At the MACE-MPA-0 (machine-learned potential) level, NaLiCu2Se2 in P4mm (-1.5% uniaxial strain along [001]) shows a mean atomic volume of 18.2 Å³/atom. At the PET-OMat-S (machine-learned potential) level, Ti<sub>2</sub>Ta<sub>2</sub>Co<sub>5</sub>Ni in P4mm, no. 99 shows a mean atomic volume of 13.3 Å³/atom. According to DFT-PBEsol, Sr<sub>2</sub>PtO<sub>2</sub>S<sub>2</sub> in I4/mmm, no. 139 has a mean atomic volume of 17.6 Å³/atom. According to PET-OMat-S (machine-learned potential), La2FeAlO6 in R-3 (+1.6% biaxial strain in the (0001) plane) has a mean atomic volume of 11.9 Å³/atom. At the DFT-PBE level, CrPO2S2 in Cmmm shows a mean atomic volume of 12.9 Å³/atom. According to optB88-vdW, α-PbO in P4/nmm, no. 129 has a mean atomic volume of 21.5 Å³/atom. Experiment gives it a volume of 19.83 Å³/atom (295 K, diffraction). At the DFT-PBE level, MoSiAs in P4/nmm shows a mean atomic volume of 15.6 Å³/atom. At the PET-OMAD-S+D3(BJ) (machine-learned potential) level, GeSi2N4 in Pm shows a mean atomic volume of 10.9 Å³/atom. At the DFT-PBE level, vacancy-ordered double perovskite Cs2TeCl6 in Fm-3m (at 3 GPa) shows a mean atomic volume of 29.0 Å³/atom. Experimentally, Cs2TeCl6 (Fm-3m) at ambient pressure has a volume of 31.65 Å³/atom (diffraction). At the DFT-PBE level, SiGe<sub>3</sub> in P6<sub>3</sub>mc, no. 186 shows a mean atomic volume of 22.8 Å³/atom. According to DFT-PBE, GaAlS3 in Pmn21 has a mean atomic volume of 23.7 Å³/atom. According to DFT-PBE, TiTaRu<sub>2</sub> in Pmma, no. 51 has a mean atomic volume of 15.3 Å³/atom. At the DFT-PBEsol level, BaSrZr<sub>2</sub>O<sub>6</sub> in Fm-3m, no. 225 shows a mean atomic volume of 14.4 Å³/atom. At the PET-OMat-S (machine-learned potential) level, orthorhombic ZnSiN<sub>2</sub> (pressurized to 20 GPa) shows a mean atomic volume of 9.7 Å³/atom. According to PBE+D3(BJ), HgZnS<sub>2</sub> in P6<sub>3</sub>mc, no. 186 (uniaxial [1-100] strain of +1.5%) has a mean atomic volume of 22.3 Å³/atom. At the DFT-PBEsol level, PdPtNi<sub>6</sub> in P4/mmm, no. 123 shows a mean atomic volume of 11.6 Å³/atom. According to PBE+U, Ti<sub>4</sub>Cr<sub>2</sub>Ag<sub>3</sub>O<sub>13</sub> in C2/m, no. 12 has a mean atomic volume of 11.9 Å³/atom. At the PET-OMAD-S (machine-learned potential) level, GeSi<sub>7</sub> in P-43m, no. 215 shows a mean atomic volume of 20.3 Å³/atom. According to PBE+D3(BJ), WMoS<sub>2</sub>Se<sub>2</sub> in Pm, no. 6 (uniaxial [100] strain of +3%) has a mean atomic volume of 18.8 Å³/atom. At the SevenNet-0 (machine-learned potential) level, CuScW<sub>2</sub>O<sub>8</sub> in P2, no. 3 shows a mean atomic volume of 11.9 Å³/atom. According to PW91, Na<sub>2</sub>AgInP<sub>2</sub> in P-4m2, no. 115 has a mean atomic volume of 21.9 Å³/atom. At the PET-OMat-S (machine-learned potential) level, Sn<sub>2</sub>CGe in Pmn2<sub>1</sub>, no. 31 (pressurized to 1 GPa) shows a mean atomic volume of 22.0 Å³/atom. According to DFT-PBEsol, TaVO<sub>5</sub> in P2/m, no. 10 (pressurized to 15 GPa) has a mean atomic volume of 11.1 Å³/atom. As measured, TaVO5 (Pnma) at ambient pressure has a volume of 16.19 Å³/atom (diffraction). At the PBE+D3(BJ) level, alpha-Li<sub>3</sub>AlH<sub>6</sub> shows a mean atomic volume of 8.3 Å³/atom. As measured, Li3AlH6 (R-3) has a volume of 8.94 Å³/atom (diffraction). According to r2SCAN+rVV10, MgLa2BiO6 in R-3 has a mean atomic volume of 14.0 Å³/atom. At the PBE+D3(BJ) level, Pb2Zn3P2O2 in I4/mmm (-1.2% uniaxial strain along [100]) shows a mean atomic volume of 16.4 Å³/atom. According to optB88-vdW, Rb<sub>5</sub>Cl<sub>3</sub>Br<sub>2</sub> in Immm, no. 71 (under biaxial strain of +1% in the (001) plane) has a mean atomic volume of 37.8 Å³/atom. At the SevenNet-l3i5 (machine-learned potential) level, MgZnGe2O6 in R3 (-0.8% uniaxial strain along [11-20]) shows a mean atomic volume of 10.2 Å³/atom. At the PET-OMat-S (machine-learned potential) level, Li4GeSiTe6 in Cm shows a mean atomic volume of 30.8 Å³/atom. At the rev-vdW-DF2 level, Ga<sub>3</sub>Al<sub>2</sub>InN<sub>6</sub> in P31m, no. 157 shows a mean atomic volume of 12.0 Å³/atom. At the PET-OMat-S (machine-learned potential) level, Na2PbCuBr6 in Fm-3m shows a mean atomic volume of 32.9 Å³/atom. At the PW91 level, AlB2-type ZrB<sub>2</sub> shows a mean atomic volume of 10.3 Å³/atom. In experiments on ZrB2 (P6/mmm), the volume is 10.18 Å³/atom (diffraction).